According to HSE06, Mg$_7$Se$_6$Te (space group No. 160) has a calculated band-gap energy of 2.34 eV.
At the MS-B86bl level, SrVCoP$_2$ (space group No. 119) shows a magnetic moment per atom of 0.39 Bohr magnetons per atom.
At the LDA level, GeBi$_2$Sb$_2$Se$_7$ (space group No. 164) shows a softest optical mode frequency at q = 0 (negative if unstable) of 19.15 cm^-1.
At the evGW@r²SCAN level, Ba$_2$Mg$_3$Sb$_2$O$_2$ (space group No. 139) shows a calculated band-gap energy of 1.92 eV.
At the LDA level, Fe$_5$Sn$_7$ (space group No. 107) shows a calculated band-gap energy of 0.00 eV.
According to HSE06, strontium molybdate (space group No. 141) has a calculated lowest direct band-gap energy E$_{dir}$ of 5.551 eV, a G$_{VRH}$ of 23.34 GPa, a Young's modulus (Voigt–Reuss–Hill average) of 62.35 GPa, an elastic constant C$_{11}$ of 120.4 GPa, an elastic constant C$_{12}$ of 20.18 GPa and an elastic constant C$_{13}$ of 37.47 GPa. As measured, SrMoO4 (I41/a) has a shear modulus of 36.37 GPa (298 K, Hill average from single-crystal elastic constants, ultrasonic pulse) and a Young's modulus of 87 GPa.
According to LAK, VRuFeIn (space group No. 216) (fixed TaRuFeIn cell) (remark: doubtful) has an average Fermi velocity of 3.015 10⁵ m/s, a spin polarization P close to the Fermi level of -11.97 % and a maximum spin magnetic moment on a single atom of 3.054 μ_B.
According to HSEsol, AlB2-type chromium diboride (space group No. 191) has an electronic density of states near the Fermi level (within about 0.2 eV) of 0.172 states/eV per atom, a spin polarization P close to the Fermi level of 17.36 % and a maximum spin magnetic moment on a single atom of 2.350 μ_B. Experiment gives it an ordered moment of 0.5 μB (hexagonal C32 (AlB2-type), single crystal, for Cr, neutron scattering).